Calculated properties

## Ge7Se6Te (space group No. 12)
MACE-MPA-0 (machine-learned potential) results
bulk modulus B0: 61 GPa

## Hf2NbN3 (space group No. 164)
PW91 results
density of states within about 0.2 eV of the Fermi energy: 0.320 states/eV per atom

## NaInS2 (space group No. 166)
GW (G₀W₀@PBE) results
computed VBM–CBM gap: 2.93 eV
lab value: band gap 2.3 eV

## Hf3CN2 (space group No. 12), C2/m order with 44% unlike pairs
r2SCAN meta-GGA results
density of states within about 0.4 eV of the Fermi energy: 0.236 states/eV per atom
energy relative to the C2/m ordering with 50% unlike pairs: -2.227 meV/atom

## MgCdZn4O6 (space group P2/m), +0.8% biaxial strain in the (001) plane
r2SCAN meta-GGA results
longest Mg–neighbour distance in the first coordination sphere: 2.177 Å

## Hf2Si2PI (space group No. 99)
HSE06+D3(BJ)-ATM results
computed VBM–CBM gap: 0.00 eV

## Ag2Mg2CS (space group No. 99), on the lattice of Na2Mg2CS
GGA-PBEsol results
average distance from each atom to its closest neighbor: 2.237 Å
Ag-site bond distance averaged over the first neighbor shell: 3.017 Å

## anatase titanium(IV) oxide (space group No. 141), at 4.5 GPa
GGA-PBE results
remark: without LO-TO splitting
maximum zone-center phonon frequency (no LO-TO splitting): 620 cm⁻¹
lab value: TiO2 (anatase, I41/amd) at ambient pressure: highest zone-centre phonon 639 cm⁻¹ (powder, Raman)

## MgZn2O3 (space group Cmc21)
GGA-PBE results
longest Mg–neighbour distance in the first coordination sphere: 1.996 Å

## PtTe2, sheet, +0.75% uniaxial strain along a shortest lattice vector
GGA-PBEsol results
hole eff. mass (directional harmonic avg.): 0.471 m₀
ΔE vs. the undeformed cell: 0.481 meV/atom
uniaxial stress (tension positive): 0.476 N/m

## Sr2GaTaO6 (space group Fm-3m)
HSE06 hybrid DFT results
computed direct gap Eg,dir: 5.537 eV

## NaLi3V2F12 (space group P1)
r2SCAN meta-GGA results
computed k-mesh bandgap (can be wider than the actual bandgap, values under 0.1 eV given as 0): 0.80 eV

## Cd4Rh2HgSi (space group No. 160)
DFT-LDA results
density of states within about 0.2 eV of the Fermi energy: 0.378 states/eV per atom

## ordered ZnS0.375Se0.375Te0.25 (space group No. 156)
PET-OMat-S (machine-learned potential) results
C44: 20.47 GPa

## Ti2Co3Al3 (space group No. 115), +1.5% biaxial strain in the (001) plane
GGA-PBE results
density of states within about 0.2 eV of the Fermi energy: 1.001 states/eV per atom
ΔE vs. the undeformed cell: 3.170 meV/atom
average of the two in-plane principal stresses (tension taken as positive): 2.407 GPa

## tetradymite-type Sb2SeTe2, +2% biaxial strain in the (0001) plane
PBE+D3(BJ) results
ΔE vs. the undeformed cell: 5.522 meV/atom
average of the two in-plane principal stresses (tension taken as positive): 1.469 GPa